First-principles data

Formula  Space group  Case  Theory  Remark  Result  measured
Cu2Se3Si  #9  +0.75% biaxial strain in the (010) plane  HSE06  -  theoretical electronic band gap 1.4 eV  -
P14SnZn  #62  +1.5% uniaxial strain along [010]  r2SCAN0  -  theoretical smallest valence-to-conduction band gap at the same k-point 2.759 eV  unstrained P14SnZn (Pnma): band gap 1.6 eV
AlGaIn4N6  #143  +4.5% shear strain between [11-20] and [1-100]  HSE06@PBE  -  theoretical electronic band gap 1.3 eV  -
C18H10Cl2O2S2  #2  -  GW (G0W0@HSE06)  -  theoretical smallest valence-to-conduction band gap at the same k-point 3.246 eV  optical gap 2.08 eV (295 K, optical spectroscopy)
cubic Laves phase Fe2Hf  -  -  PBEsol  -  V/N 14 Å^3/atom  -
NiOs2PdSn4Ta4  #82  -  MACE-MPA-0 (machine-learned potential)  -  lowest zone-center optical phonon frequency (negative if imaginary) 76.63 cm⁻¹  -
C8HfMo2TaZr4  #12  -1% biaxial strain in the (001) plane  PET-OMat-S (machine-learned potential)  -  elastic strain energy 3.920 meV per atom; mean biaxial stress (tension positive) -5.261 GPa  -
NiTi7  #139  -  PBEsol  -  V/N 15 Å^3/atom  -
BaO3Pd  #194  -  PET-OMat-S (machine-learned potential)  doubtful: the cell is unstable against strain in DFT  second-order elastic constant C11 128.4 GPa; second-order elastic constant C12 55.45 GPa; second-order elastic constant C13 30.40 GPa; second-order elastic constant C33 180.5 GPa; second-order elastic constant C44 -14.06 GPa  -
As2Nb3P2Ta  #8  +0.75% biaxial strain in the (001) plane  HSEsol  -  theoretical electronic band gap 0.0 eV  -
BiSeCl (bismuth selenide chloride)  #11  -  HSE06+D3  -  theoretical smallest valence-to-conduction band gap at the same k-point 2.309 eV  -
Co2Mg4SrY  #38  -  r²SCAN  doubtful: a missing or small moment may come from starting with too little spin, or none  theoretical density 3.724 g/cm3; mean nearest-neighbour distance 2.740 angstrom; a 8.276 angstrom; cell parameter along the b axis 4.064 angstrom; unit-cell edge length c 10.38 angstrom; average Co-site bond length (9 nearest neighbors) 2.807 angstrom  -
Cu4Sc3  #139  -  MS-PBEl  doubtful: it includes the strain energy of another functional's geometry  ΔEf -0.2 eV per atom  -
HfO7Sr3Zr  #107  -  r²SCAN  -  theoretical smallest valence-to-conduction band gap at the same k-point 4.086 eV  -
Ga2GeIn2O8  #12  -3% biaxial strain in the (001) plane  r²SCAN  -  a 12.57 angstrom; cell parameter along the b axis 3.058 angstrom; unit-cell edge length c 9.910 angstrom; theoretical density 6.028 g/cm3; mean nearest-neighbour distance 1.873 angstrom; minimum first-shell coordination distance d_min of Ga 1.829 angstrom  -
MnO6PbW  #149  -  PBEsol+DMFT  -  maximum dynamically screened moment of a d shell in the paramagnetic state 2.954 Bohr magnetons; highest instantaneous on-site magnetic moment of the d electrons 3.159 Bohr magnetons  -